1. Si3Ge3N8 (Pm, No. 6), point defect V_Si⁰ (site 3 of 3), 28-atom supercell: PBE calculated largest E_g near the Fermi energy 2.072 eV, calculated occupied-unoccupied gap 0.000 eV
2. Ba2TiSnO6 (Fm-3m), neutral O vacancy, 30-atom cell: HSEsol calculated largest E_g near the Fermi energy 2.935 eV, calculated occupied-unoccupied gap 2.935 eV
3. Mg2SiO4 (magnesium orthosilicate) (P-3m1, No. 164), point defect N_O (site 2 of 2), 12.5% N-doped: r2SCAN calculated largest E_g near the Fermi energy 2.537 eV, calculated occupied-unoccupied gap 1.565 eV [experiment: undoped Mg2SiO4 (forsterite, Pnma): band gap 8.4 eV (single crystal)]
4. Zn2Sn3O8 (P63mc, No. 186), point defect V_Sn⁰, 26-atom supercell: HSE06 (remark: doubtful) calculated largest E_g near the Fermi energy 1.138 eV
5. GeS (germanium monosulfide), point defect Pb_Ge in a sheet, sublattice concentration 1/16: r2SCAN+rVV10 calculated largest E_g near the Fermi energy 1.969 eV, calculated occupied-unoccupied gap 1.969 eV
6. SiC (P3m1), N substituting for C (site 2 of 5), 1 in 20: RPBE calculated largest E_g near the Fermi energy 1.201 eV, calculated occupied-unoccupied gap 0.000 eV [experiment: undoped SiC (4H, P63mc): band gap 3.2 eV (298 K)]
7. Al2AsSb (P3m1, No. 156): WC calculated largest E_g near the Fermi energy 0.427 eV, calculated occupied-unoccupied gap 0.427 eV
8. ZnZrF6 (zinc hexafluorozirconate) (Fm-3m, No. 225), point defect V_Zr⁰, 32-atom supercell: LDA calculated largest E_g near the Fermi energy 5.426 eV, calculated occupied-unoccupied gap 0.000 eV
9. ZnSnSe2 (Pm, No. 6): HSE03 calculated largest E_g near the Fermi energy 0.568 eV, calculated occupied-unoccupied gap 0.568 eV
10. AlPb2TaO6 (Pmm2, No. 25): HSE06 calculated largest E_g near the Fermi energy 2.575 eV, calculated occupied-unoccupied gap 2.575 eV
11. In5Al3P7As (Cm): HSEsol calculated largest E_g near the Fermi energy 1.973 eV, calculated occupied-unoccupied gap 1.973 eV
12. Al3GaN4 (P3m1, No. 156), point defect Si_Ga (site 1 of 2), 25% Si-doped: HSE06 calculated largest E_g near the Fermi energy 2.390 eV, calculated occupied-unoccupied gap 0.000 eV [experiment: Al0.75Ga0.25N (alloy, wurtzite, P63mc): band gap 5.25 eV (film, 300 K, deep-UV photoluminescence)]
13. α-KHF2 (I4/mcm), S substituting for F, 1 in 16: HSE03 calculated largest E_g near the Fermi energy 3.728 eV, calculated occupied-unoccupied gap 1.907 eV, net μ_spin per cell 1 μ_B, maximum atom-resolved spin moment 0.214 μ_B
14. Ga3AlP4 (P1, No. 1): HSE06@PBE calculated largest E_g near the Fermi energy 2.269 eV, calculated occupied-unoccupied gap 2.269 eV
15. Y2ScAlO6 (R3, No. 146), point defect V_Y⁰ (site 2 of 2), 40-atom supercell: HSE06 calculated largest E_g near the Fermi energy 4.780 eV, calculated occupied-unoccupied gap 1.072 eV, net μ_spin per cell 3 μ_B, maximum atom-resolved spin moment 0.674 μ_B
16. LiO (lithium peroxide) (P-62m, No. 189), point defect N_O (site 2 of 2), sublattice concentration 1/18: HSE06 calculated largest E_g near the Fermi energy 1.477 eV, calculated occupied-unoccupied gap 1.402 eV, net μ_spin per cell 1 μ_B, maximum atom-resolved spin moment 0.469 μ_B [experiment: undoped LiO (P63/mmc): optical gap 3.0 eV (powder, 295 K, UV/Vis diffuse reflectance)]
17. ZnSiN2 (zinc silicon nitride) (P3m1, No. 156): HSE06 calculated largest E_g near the Fermi energy 1.901 eV, calculated occupied-unoccupied gap 1.901 eV
18. CuAu-ordered GaAlN2 (P-4m2), neutral Ga-on-Al antisite, 32-atom cell: HSE06@PBE calculated largest E_g near the Fermi energy 4.073 eV, calculated occupied-unoccupied gap 4.073 eV
19. In2Ga2SSe3 (P3m1, No. 156), point defect Zn_In (next to 1 Ga and 3 Se), sublattice concentration 1/8: PBE+D3(BJ) (remark: doubtful: the moment doesn't fit the electron count, so bands are partly filled on this k-mesh) calculated largest E_g near the Fermi energy 0.280 eV, calculated occupied-unoccupied gap 0.000 eV
20. Pb5Zr3Ti2O15 (PZT 60/40) (Cm, No. 8): PW91 calculated largest E_g near the Fermi energy 2.684 eV, calculated occupied-unoccupied gap 2.684 eV
21. zinc-blende germanium carbide, point defect Al_Ge, sublattice concentration 1/16: r2SCAN calculated largest E_g near the Fermi energy 1.918 eV, calculated occupied-unoccupied gap 0.000 eV
22. SnO (tin monoxide) (Pmn21, No. 31), point defect N_O, sublattice concentration 1/16: r2SCAN+D3(BJ) (remark: doubtful: the moment doesn't fit the electron count, so bands are partly filled on this k-mesh) calculated largest E_g near the Fermi energy 1.345 eV, calculated occupied-unoccupied gap 0.000 eV [experiment: undoped SnO (P4/nmm): band gap 0.7 eV (indirect, approximate)]
23. ThPtSn (F-43m), Zr substituting for Th, 1 in 8: HSEsol calculated largest E_g near the Fermi energy 1.080 eV, calculated occupied-unoccupied gap 1.080 eV
24. GeS2 (Ibam), neutral H interstitial, under -2.4% of biaxial strain in the (001) plane, 36-atom cell: r2SCAN+D3(BJ) calculated largest E_g near the Fermi energy 1.571 eV, calculated occupied-unoccupied gap 0.000 eV [experiment: undoped GeS2 (amorphous): optical gap 3.2 eV (298 K, approximate)]